First-principles data

DFT (r2SCAN) run on hexagonal lutetium sesquioxide finished: low-frequency dielectric constant = 20 [observed: Lu2O3 (Ia-3): static permittivity 12.5 (polycrystal, 298 K)]
DFT (LDA) run on Ir2RhZn [I-4m2] finished: density of states within about 0.2 eV of the Fermi energy = 0.613 states/eV per atom, average electron speed at the Fermi level = 4.210 10⁵ m/s
HSEsol run on B2 cobalt monoaluminide finished: volume per atom = 11 Å3/atom
hybrid DFT (HSE06) run on tetragonal VGeP [I4mm] finished: single-crystal elastic constant C33 = 252.1 GPa, single-crystal elastic constant C44 = 168.8 GPa, ν_H = 0.142, speed of sound (longitudinal, polycrystalline) = 7.386 km/s, polycrystalline transverse sound velocity = 4.769 km/s, θ_D from the mean sound velocity = 661.4 K
DFT (PBEsol) run on tetragonal Pd2Ta3 [I4/mmm], +1% equibiaxial strain in (001) (remark: without LO-TO splitting) finished: highest optical phonon frequency at Γ = 186 cm^-1
DFT (LDA) run on monoclinic CaGe2AsP [P2/m] finished: volume per atom = 20 Å3/atom
PET-OMat-S (machine-learned potential) run on CdYAuGa [F-43m] finished: incompressibility = 73 GPa
DFT (PBEsol) run on orthorhombic NiV2 [Fmmm], +2% equibiaxial strain in (010) finished: volume per atom = 12 Å3/atom
hybrid DFT (HSE06) run on trigonal In3BP3Sb [P3m1] (remark: without LO-TO splitting) finished: highest optical phonon frequency at Γ = 558 cm^-1
GAM run on tetragonal AlMnCo2 [P4/mmm] (remark: doubtful) finished: lowest optical-branch frequency at the BZ center (negative for an imaginary mode) = 132.4 cm^-1
SevenNet-l3i5 (machine-learned potential) run on tetragonal hafnium diantimonide [P4/nmm] finished: volume per atom = 24 Å3/atom [observed: HfSb2 (Pnnm): volume 24.00 Å³/atom (diffraction)]
DFT (r2SCAN) run on InAl2Ga4P4Sb3 [Cm] finished: electron effective mass m* = 0.28 m0
hybrid DFT (HSE06) run on orthorhombic Al4CuPdY2 [Amm2] finished: lowest optical-branch frequency at the BZ center (negative for an imaginary mode) = 108.5 cm^-1
DFT (r2SCAN) run on tetragonal AuNi2MgN [P4/mmm] finished: volume per atom = 12 Å3/atom
DFT (r2SCAN) run on rhombohedral AlGa2Tl2N5 [R3m] finished: heat of formation = -0.1 eV atom⁻¹
DFT (LDA) run on tetragonal ZnCu2I4 [I-42m] finished: single-crystal elastic constant C13 = 22.97 GPa, single-crystal elastic constant C33 = 39.10 GPa, single-crystal elastic constant C44 = 20.13 GPa, ν_H = 0.287, speed of sound (longitudinal, polycrystalline) = 2.879 km/s, polycrystalline transverse sound velocity = 1.573 km/s